With PBE+D4, we obtain for β-GaSe a mean atomic volume of 24 Å3/atom. Experimentally, it has a volume of 24.13 Å³/atom (diffraction).
With DFT-PBEsol, we obtain for Pt2Mo-type MoNi2 (Immm) a mean atomic volume of 12 Å3/atom.
With DFT-PBE, we obtain for GaInCd2O5 (P63/mmc) (+0.8% biaxial strain in the (10-10) plane) a unit cell dimension c of 24.45 Å, a volumetric mass density of 6.344 g/cm^3, an avg. NN distance rNN of 2.110 Å, a shortest O–neighbor distance in the first coordination shell of 1.969 Å, a maximum first-shell bond length around oxygen of 2.275 Å and a perpendicular strain ε⊥ along the (10-10) normal of -0.994 %.
Calculations on GaS (R-3m) (-3% uniaxial strain along [1-100], other dimensions held) with PET-MAD-S 1.6+D3(BJ) (machine-learned potential) (remark: without LO-TO splitting) yield a highest optical phonon frequency at Γ of 374 1/cm. As measured, GaS (3R rhombohedral R-3m) has a highest zone-centre phonon of 362 cm⁻¹ (film, Raman).